When the (101) surface plane of stishovite (silicon dioxide) (P4$_2$/mnm, tetragonal) (slab thickness = 6.8 Å) is calculated with PBE+D4, the VBM depth below vacuum is 7.3 eV. Experiment gives SiO2 (amorphous) an ionisation energy of 9.4 eV.
We ran DFT-r2SCAN on the (110) gamma titanium monoaluminide surface (slab thickness = 12.0 Å) and found that its density of states within about 0.2 eV of the Fermi energy is 0.841 states/eV per atom.
We ran PET-OMat-S (machine-learned potential) on PdNi$_2$Sb$_4$ (C2/m, monoclinic) and found that its mean atomic volume is 20 Å^3/atom.
We ran DFT (LDA) on neutral interstitial oxygen in AlInSc$_5$N$_7$ (Cm, monoclinic) (relative to the pure elements, supercell of 28 atoms) (remark: doubtful: it includes the strain energy of another functional's geometry) and found that its defect formation energy is -0.7 eV.
We ran DFT-PBE on the (11-20) Pb$_3$S$_2$Se surface (P-3m1, trigonal) (slab thickness = 4.2 Å) and found that its calculated electronic band gap is 1.8 eV.
We ran DFT-PBEsol on chromium replacing titanium (site 2 of 2) in VTi$_2$HfO$_8$ (Cmm2, orthorhombic) (1 in every 4 substituted) and found that its density of states within about 0.4 eV of the Fermi energy is 0.253 states/eV per atom, its electron spin polarization in an energy window around E$_F$ is 57.09 %, its cell spin magnetic moment is 4 μ_B and its highest spin magnetic moment among all atomic sites is 2.193 μ_B.
When a (001)-oriented slab of zirconium monocarbide (t ≈ 9 Å, outermost Zr atoms replaced with Ti) is calculated with RPBE, the WF is 4.3 eV.
When an isolated sheet of Ga$_2$TeSe (P3m1, trigonal) (4 monolayers) is calculated with revPBE+D3(BJ), the harmonic average of the effective mass of holes over crystal directions is 1.532 m0.
When the (10-10) surface of wurtzite MgS (P63mc) (3.5 Å film) is calculated with DFT (LDA), the electron affinity (EA) is 3.1 eV.
When In2AsO5 (P-1) is calculated with MACE-MPA-0 (machine-learned potential), the G$_{VRH}$ is 40.54 GPa, the aggregate Young's modulus Y (VRH) is 104.3 GPa, the highest Γ-point phonon frequency of the simulation cell is 782.8 cm^-1, the ν$_{VRH}$ is 0.287, the longitudinal sound velocity v$_l$ (polycrystalline) is 4.865 km/s and the transverse sound velocity v$_t$ of the polycrystalline aggregate is 2.659 km/s.
We ran DFT-PBE on the (100) Al$_3$NAs$_2$ surface (I-4m2, tetragonal) (slab thickness = 7.5 Å) and found that its electron affinity (EA) is 4.2 eV.
When NaCl-type hafnium monocarbide is calculated with SCAN, the mean atomic volume is 12 Å^3/atom.
When the (010) orthorhombic zirconium ruthenium phosphide surface (slab thickness = 7.7 Å) is calculated with DFT-PBE, the density of states within about 0.2 eV of the Fermi energy is 0.695 states/eV per atom.
We ran DFT-PBE on Ga$_5$P$_2$As$_3$ (I-4m2, tetragonal) and found that its calculated largest spacing between adjacent energy levels near the Fermi level is 0.619 eV and its calculated gap between the highest occupied and lowest unoccupied levels is 0.619 eV. In the lab, GaAs0.6P0.4 (alloy, F-43m) shows a band gap of 1.91 eV (300 K).
When GeSi3 (Cm) is calculated with DFT-r2SCAN, the mean Ge–neighbor distance (4 nearest neighbors) is 2.398 angstrom.
We ran DFT (LDA) on the (001) surface of Zr (Fm-3m) (11.3 Å film) and found that its WF is 4.1 eV. When Zr (α, P63/mmc) is measured, the work function is 4.05 eV.
When an isolated sheet of Ge$_4$STe$_2$Se is calculated with revTPSS, the electron affinity (EA) is 3.3 eV.
We ran SCAN on indium replacing silicon (next to 4 Co, 2 Ni and 3 Ti) in NiCo$_2$Ti$_3$Si$_3$ (Amm2, orthorhombic) (dopant: In, 16.7%) and found that its density of states within about 0.4 eV of the Fermi energy is 0.631 states/eV per atom.
We ran DFT-r2SCAN on a neutral S vacancy (site 1 of 5) in W4S5Se3 (P3m1) (36-atom cell, from the pure elements) (remark: doubtful: it includes the strain energy of another functional's geometry) and found that its defect formation energy is 3.2 eV.
We ran DFT-PBE on CoRuSi (P-62m, hexagonal) (remark: doubtful: it includes the strain energy of another functional's geometry) and found that its E$_f$ is -0.3 eV per atom.
When the (100) Ga$_5$P$_4$Sb surface (Imm2, orthorhombic) (slab thickness = 4.0 Å) is calculated with DFT-PBEsol, the VBM depth below vacuum is 5.4 eV.
We ran r²SCAN+rVV10 on gallium replacing platinum (site 2 of 3) in Pt$_3$IrSi$_4$ (Pm, monoclinic) (dopant: Ga, 16.7%) and found that its density of states within about 0.4 eV of the Fermi energy is 0.230 states/eV per atom.
When the (100) NbTaMgO$_6$ surface (P-42$_1$m, tetragonal) (slab thickness = 7.1 Å) is calculated with DFT-PBEsol, the electron affinity (EA) is 5.1 eV.
When the (101) SnCs$_2$Br$_2$I$_4$ surface (I4/mmm, tetragonal) (slab thickness = 13.6 Å) is calculated with vdW-DF2, the calculated electronic band gap is 0.5 eV. In the lab, SnCs2Br2I4 (alloy, Fm-3m) shows a band gap of 1.4 eV (film, from diffuse reflectance spectra).